First-principles data

Within PBEsol, SnGe2O6 (space group C2) (on the lattice of SnSi2O6) is found to have a calculated lowest direct band-gap energy E_dir of 2.656 eV. Al1 As2 Ga1 (space group Pmc2_1) was studied in HSE06@PBE, where its calculated lowest direct band-gap energy E_dir equals 1.872 eV. Mg1 O3 Zn2 (space group P6_3mc) was studied in PBE0@PBE, where its calculated lowest direct band-gap energy E_dir equals 3.945 eV. Experiment gives Mg1 O3 Zn2 (alloy, P63mc) a band gap of 3.99 eV (film, optical transmission). Al1 La2 O6 Y1 (space group P4/mmm) was studied in LAK, where its calculated lowest direct band-gap energy E_dir equals 2.374 eV. orthorhombic zinc germanium dinitride ((001)-plane biaxial strain: +3%) was studied in HSE06@PBE, where its calculated lowest direct band-gap energy E_dir equals 2.908 eV. Experiment gives unstrained ZnGeN2 (orthorhombic, Pna21) a band gap of 3.3 eV. 2H-tungsten(IV) selenide (shear strain of +4.5% between the [1-100] and [0001] directions) was studied in GW (G₀W₀@PBE), where its calculated lowest direct band-gap energy E_dir equals 2.026 eV. In experiments on unstrained WSe2 (P63/mmc), the smallest direct gap is 1.62 eV (spectroscopic ellipsometry). Within HSE06@PBE, rutile magnesium difluoride (space group P4_2/mnm) ((001)-plane biaxial strain: -1.2%) is found to have a calculated lowest direct band-gap energy E_dir of 9.421 eV. Experimentally, unstrained MgF2 (P42/mnm) has a band gap of 12.4 eV (reflectance). wurtzite zinc telluride (space group P6_3mc) was studied in r2SCAN, where its calculated lowest direct band-gap energy E_dir equals 1.835 eV. Experiment gives ZnTe (P63mc) a band gap of 2.3 eV (nanostructure, micro-photoluminescence of single nanowires at room temperature). Within HSE06, Pt1 Se4 Sn1 (space group P2_1/m) (remark: doubtful: the step to a band edge, which was taken from another method's bands, may not hold here) is found to have a calculated lowest direct band-gap energy E_dir of 0.356 eV. Within revPBE+D3(BJ), AgH4AsO4 (space group P2/m) is found to have a calculated lowest direct band-gap energy E_dir of 1.425 eV. Within GFN1-xTB (tight binding), anatase titanium(IV) oxide (-1% uniaxial strain parallel to [110]) is found to have a calculated lowest direct band-gap energy E_dir of 1.780 eV. When unstrained TiO2 (anatase, I41/amd) is measured, the smallest direct gap is 3.5 eV. hexagonal perovskite caesium magnesium chloride (+1.5% uniaxial strain parallel to [0001]) was studied in WC, where its calculated lowest direct band-gap energy E_dir equals 4.977 eV. When unstrained CsMgCl3 (P63/mmc) is measured, the band gap is 8.5 eV. Within rSCAN, Ca1 O4 Zn3 (space group Cm) is found to have a calculated lowest direct band-gap energy E_dir of 1.819 eV. Ge3Si (space group P2/m) was studied in HSEsol, where its calculated lowest direct band-gap energy E_dir equals 0.429 eV. bismuth scandium oxide (BiScO3) (space group R3c) was studied in r2SCAN, where its calculated lowest direct band-gap energy E_dir equals 3.647 eV. hexagonal boron nitride (-0.8% uniaxial strain parallel to [11-20]) was studied in HSE06@PBE, where its calculated lowest direct band-gap energy E_dir equals 4.858 eV. When BN (hexagonal (h-BN), P63/mmc) is measured, the smallest direct gap is 6.45 eV (film, doped, 300 K, photocurrent excitation spectroscopy). Within revPBE, HgZnS2 (space group P3m1) is found to have a calculated lowest direct band-gap energy E_dir of 0.612 eV. Within HSE06@PBE, C1 F1 K1 O3 Sr1 (space group P-6m2) (+1.5% uniaxial strain parallel to [0001]) is found to have a calculated lowest direct band-gap energy E_dir of 5.949 eV. Measurements on unstrained C1 F1 K1 O3 Sr1 (P-6m2) find an optical gap of 6.36 eV (single crystal, UV transmission cut-off wavelength). Within HSE06@PBE, Ga2 S1 Se1 (space group P-6m2) is found to have a calculated lowest direct band-gap energy E_dir of 1.797 eV. Cl4 I1 Tl5 (space group P4/mmm) was studied in HSE03, where its calculated lowest direct band-gap energy E_dir equals 2.974 eV. Within PBE, Al1 Ga1 N2 (space group P3m1) ((0001)-plane biaxial strain: +0.5%) is found to have a calculated lowest direct band-gap energy E_dir of 2.669 eV. Within BLYP, SnWO5 (space group Pmn21) is found to have a calculated lowest direct band-gap energy E_dir of 1.302 eV. 14H-carborundum was studied in AM05, where its calculated lowest direct band-gap energy E_dir equals 2.828 eV. Experimentally, SiC (cubic, F-43m) has a smallest direct gap of 6.0 eV (300 K). Ge1 Sc2 Se2 Te2 (space group I-4m2) (+2.25% uniaxial strain parallel to [100]) was studied in SCAN, where its calculated lowest direct band-gap energy E_dir equals 0.652 eV.